We ran GGA-PBEsol on orthorhombic Ga5AlSb6 (C222, #21) (remark: doubtful: the gap is so narrow that the bands may be inverted) and found that its me* is 0.01 mₑ.
When rhombohedral Ir4P4TeSe3 (R3, #146) is calculated with GGA-PBEsol, the bulk modulus K is 188 GPa.
When tetragonal MoPt3Al2 (P4/mmm, #123) is calculated with BEEF-vdW, the lowest zone-center optical phonon frequency (negative if imaginary) is 46.87 cm^-1.
We ran GGA-PBEsol on rhombohedral Ba2PdCu (R3m, #160) and found that its volume per atom is 35 Å3/atom.
We ran r²SCAN on RhSn2 (I4/mcm) (-1% biaxial strain in the (001) plane) and found that its lowest zone-center optical phonon frequency (negative if imaginary) is 95.31 cm^-1.
When monoclinic CoSiP2 (C2, #5) is calculated with r²SCAN, the volume per atom is 16 Å3/atom.
When tetragonal RuRh3 (I4/mmm, #139) is calculated with GGA-PBEsol, the room-temperature resistivity is 7 μΩ·cm.
When Na3As-type Li3P is calculated with GGA-PBEsol, the G_VRH is 35.93 GPa, the polycrystalline Young's modulus (Hill) is 83.74 GPa, the second-order elastic constant C11 is 103.6 GPa, the second-order elastic constant C12 is 22.58 GPa and the second-order elastic constant C13 is 3.87 GPa.
When NaAg2AlCl6 (R3) is calculated with GW (G0W0 from r2SCAN), the computed Eg (direct) is 5.139 eV.
We ran HSE on tetragonal Ga2Te5 (I4/m, #87) (+2.4% uniaxial strain along [001], other dimensions held) and found that its computed bandgap is 1.6 eV. Experiment gives Ga2Te5 (I4/m) a smallest direct gap of 1.36 eV (film, optical absorption corrected for scattering).
When VF5 (P4/n) is calculated with DFT-LDA, the volume per atom is 12 Å3/atom. Experimentally, VF5 (Pnma) has a volume of 14.16 Å³/atom (diffraction).
When hexagonal N (P63/mmc, #194) is calculated with rev-vdW-DF2 (remark: doubtful: two programs disagree under rev-vdW-DF2), the volume per atom is 23 Å3/atom.